Computed values

## 3R-gallium selenide, -1% [1-100] uniaxial strain
HSE06+D3 results
atomic volume: 25 Å³/atom
measured: unstrained GaSe (P63/mmc): volume 24.13 Å³/atom (diffraction)

## Co3IrZr2 in R-3m, rhombohedral
DFT-LDA results
theoretical energy gap: 0.0 eV